DFT results

DFT-PBEsol run on hexagonal Mn3Ge in P6_3/mmc, no. 194, uniaxial [0001] strain of -2.25%, laterally clamped finished: electronic density of states near the Fermi level (within about 0.2 eV) = 1.265 states/eV per atom, electron spin polarization in an energy window around EF = 54.34 %, maximum site-projected spin moment = 1.409 Bohr magnetons, strain energy Es = 7.766 meV per atom, uniaxial stress (tension positive) = -9.856 GPa; vs measured: unstrained Mn3Ge (hexagonal, P63/mmc): ordered moment = 2 μB (for Mn, neutron diffraction)
r²SCAN+rVV10 run on tetragonal NbNiPd in I4mm, no. 107 finished: V/N = 14.4 A^3/atom
PBE0-1/3 run on Mg2ZnN2 in I4/mmm, +2% uniaxial strain along [100] finished: theoretical electronic band gap = 2.54 eV
PET-MAD-S 1.6 (machine-learned potential) run on Ga5PAs2Sb2 in R3m finished: G_Hill = 36.84 GPa, Young's modulus (Voigt–Reuss–Hill average) = 91.59 GPa, C11 = 111.9 GPa, C12 = 34.15 GPa, C13 = 28.81 GPa, C33 = 127.5 GPa
DFT-r2SCAN run on monoclinic Pb2Sn2SeSTe2 in P2/m, no. 10 finished: highest Gamma-point phonon wavenumber of the calculated cell = 170.5 cm⁻¹
PET-OMat-S (machine-learned potential) run on monoclinic TiTa in P2_1/m, no. 11 finished: E_f = 0.05 eV/atom
rev-vdW-DF2 run on monoclinic Sn2NbTe6 in C2/m, no. 12 finished: lowest Γ-point phonon frequency excluding acoustic modes (imaginary reported as negative) = -49.58 cm⁻¹
DFT-PBEsol run on tetragonal Nb2SiSb3 in P-4m2, no. 115 finished: E_f = -0.27 eV/atom
DFT-PBEsol run on orthorhombic MoNi3 in Pmmm, no. 47 finished: E_f = -0.03 eV/atom
DFT-r2SCAN run on HfRuRhIn in F-43m finished: E_f = -0.75 eV/atom
r²SCAN0 run on cubic titanium orthosilicate in F-43m, no. 216 finished: theoretical smallest valence-to-conduction band gap at the same k-point = 7.322 eV
PET-MAD-S 1.6+D3(BJ) (machine-learned potential) run on trigonal Ca2In2S5 in P-3m1, no. 164 finished: C44 = 11.17 GPa, polycrystalline Poisson's ratio ν (Hill average) = 0.324
PET-OMAD-S (machine-learned potential) run on tetragonal LaRu2BGe2 in P4/mmm, no. 123 (remark: without LO-TO splitting) finished: top zone-centre optical mode = 557 cm⁻¹
rVV10 run on SrGe2Br5Cl in Cm finished: V/N = 31.6 A^3/atom
MACE-MPA-0 (machine-learned potential) run on tetragonal PdAg3 in I4/mmm, no. 139 finished: V/N = 17.2 A^3/atom
TASK run on trigonal GaAlBP3 in P3m1, no. 156 finished: directional harmonic mean hole mass ⟨1/mh*⟩⁻¹ = 0.278 mₑ
PET-OMat-S (machine-learned potential) run on hexagonal MoTaC2 in P6_3/mmc, no. 194 (remark: without LO-TO splitting) finished: top zone-centre optical mode = 678 cm⁻¹
DFT-HSE06 run on tetragonal Rb6Au4BrCl in I4/mmm, no. 139 finished: theoretical smallest valence-to-conduction band gap at the same k-point = 1.474 eV, directional harmonic mean hole mass ⟨1/mh*⟩⁻¹ = 0.315 mₑ, G_Hill = 7.59 GPa, Young's modulus (Voigt–Reuss–Hill average) = 19.10 GPa, C11 = 22.61 GPa, C12 = 9.61 GPa
SOGGA run on hexagonal Ti4GaC2As in P-6m2, no. 187 finished: V/N = 13.0 A^3/atom
DFT-PBEsol run on zinc selenide (remark: without LO-TO splitting) finished: top zone-centre optical mode = 210 cm⁻¹; vs measured: highest zone-centre phonon = 205 cm⁻¹ (zinc blende, powder, 300 K, Raman scattering)
DFT-PBEsol run on rhombohedral BaYB2O6 in R-3, no. 148, with the lattice vectors of BaScB2O6 finished: electronic density of states near the Fermi level (within about 0.2 eV) = 0.794 states/eV per atom
LAK run on tetragonal MgInBr2Cl in P4/mmm, no. 123 finished: V/N = 28.5 A^3/atom
DFT-PBEsol run on trigonal Ba3PbTa2O9 in P-3m1, no. 164 finished: bulk modulus = 103 GPa
DFT-r2SCAN run on tetragonal ZrTiIr6 in P4/mmm, no. 123 finished: calculated density = 18.01 g/cc, mean nearest-neighbor separation = 2.717 Å, cell length a = 5.536 Å, unit-cell edge length c = 3.888 Å, ⟨dNN⟩ (Ti site, 12-fold coordination) = 2.733 Å